First-principles data

According to r2SCAN, Sn substituting for In in ZnCdIn4O8 [I-4m2] (1 in 8) has a calculated widest gap near the Fermi level of 1.456 eV and a calculated gap between filled and empty levels of 0.000 eV.
According to MACE-MPA-0 (machine-learned potential), K₃RbPd₆Te₈ [C2, No. 5] has a volume of 31.0 Å³/atom.
According to LDA, SnPtS₄ [C2/m, No. 12] (remark: without LO-TO splitting) has a highest zone-center phonon frequency of 339 cm-1.
At the PBE level, the (110) surface of β-HgS [F-43m] (16.6 Å film) shows an electron affinity of 5.19 eV.
At the PBE level, a (001)-oriented surface of Ta₂TiC₃ [Immm, No. 71] (14.1 Å thick layer) shows a density of states within about 0.2 eV of the Fermi level of 0.330 states/eV per atom.
At the r2SCAN level, a two-dimensional crystal of Sb₂Te₃ (antimony telluride) [R-3m, No. 166] (3-layer-thick film) shows an ionization energy of 4.57 eV.
At the r2SCAN level, half-Heusler ScPtSb shows a volume of 21.4 Å³/atom.
According to PBEsol, a sheet of Sn2Pt2S4TeSe3 has an energy of mixing from SnPtS2Se2 and SnPtS2Te2 as such sheets of 1.554 meV/atom.
According to PBE+D3(BJ), a (11-20)-oriented surface of wurtzite cadmium telluride [P6₃mc, No. 186] (11.6 Å thick layer) (remark: doubtful: it includes the strain energy of another functional's geometry) has a surface energy of 0.33 J/m2.
At the PBEsol level, a neutral Ga vacancy in ScGaN2 [R-3m] (28-atom cell, from the pure elements) shows a formation energy of 5.63 eV.
At the MS2 level, Ta2NbAl9 [C2/m] shows a density of states within about 0.4 eV of the Fermi level of 0.154 states/eV per atom.
According to LDA, a (110)-oriented surface of α-tin (slab thickness 11.5 Å, H-passivated) has a surface energy relative to the bulk and H2 molecules of 0.342 J/m².
According to optB86b-vdW, a two-dimensional crystal of alpha-tin selenide [Pnma, No. 62] (2-layer-thick film) has a cleavage energy of 0.57 J/m2.
According to HSE06@PBE, a (010)-oriented surface of SiO₂ (silica) [Cc, No. 9] (13.2 Å thick layer) has a calculated band gap of 3.52 eV. In the lab, bulk SiO2 (quartz, P3121) shows a band gap of 9.0 eV (approximate).
According to PBEsol, neutral Mg_Zn in Mg₂ZnO₃ [P-3m1, No. 164] (vs. pure elements, 48 atoms/cell) has a formation energy of -2.85 eV.
According to LDA, a (11-20)-oriented surface of CSi₃ [P3m1, No. 156] (8.4 Å thick layer) (remark: doubtful: the gap is so narrow that the bands may be crossed or inverted) has a calculated smallest direct gap of 0.317 eV.
At the PBE level, YSc₄N₅ [I4/m, No. 87] shows a volume of 12.2 Å³/atom.
At the PET-OMat-S+D3(BJ) (machine-learned potential) level, a two-dimensional crystal of BeCl₂ (beryllium chloride) [P-3m1, No. 164] (1-layer slab) shows a cleavage energy of 0.22 J/m2.
According to PBE, a (10-10)-oriented surface of La₃ScIn₂ [P-3m1, No. 164] (4.8 Å thick layer) has a surface energy of 0.88 J/m2.
At the PBEsol level, a (001)-oriented surface of rock salt niobium carbide (17.9 Å thick layer) (remark: doubtful: it includes the strain energy of another functional's geometry) shows a surface energy of 1.71 J/m2. In experiments on NbC (Fm-3m), the mean surface energy is 2.35 J/m².
At the r2SCAN level, a (001)-oriented surface of B20 nickel monosilicide [P2₁3, No. 198] (4.5 Å thick layer) shows a work function of 4.78 eV. Measurements on NiSi (Pnma) find a work function of 4.84 eV.
At the PBE level, monoclinic aluminum niobate [C2/m, No. 12] shows a density of 4.228 g/cm³, a mean distance to the nearest neighbour of 1.874 Å, a lattice constant a of 12.25 Å, a lattice constant b of 3.790 Å, a lattice constant c of 6.535 Å and a β of the conventional cell of 107.8 °. Experimentally, AlNbO4 (C2/m) has a = 12.156, b = 3.735, c = 6.489 Å (X-ray powder diffraction, on the paper's own axes).
At the PBE level, a (11-20)-oriented surface of WMo₂C₃ [P-6m2, No. 187] (4.3 Å thick layer) shows a density of states within about 0.2 eV of the Fermi level of 0.671 states/eV per atom.
At the PBEsol level, AlBN2 [P3m1] (under -1% of biaxial strain in the (0001) plane) shows a calculated widest gap near the Fermi level of 3.866 eV and a calculated gap between filled and empty levels of 3.866 eV.